{"formula": "C4H4Cl2HgN2O", "sg": "P21/c", "case": "at 3 GPa", "xc": "rVV10", "average volume per atom [Å3/atom]": 11.7, "experimental value": "C4H4Cl2HgN2O (P21/c) at ambient pressure: volume 13.60 Å³/atom (295 K, diffraction)"}
{"formula": "orthorhombic SiSeS", "sg": "#49", "xc": "rev-vdW-DF2", "remark": "doubtful: it relaxed to a cell whose proportions differ from the given one's by over 8%", "average volume per atom [Å3/atom]": 25.9}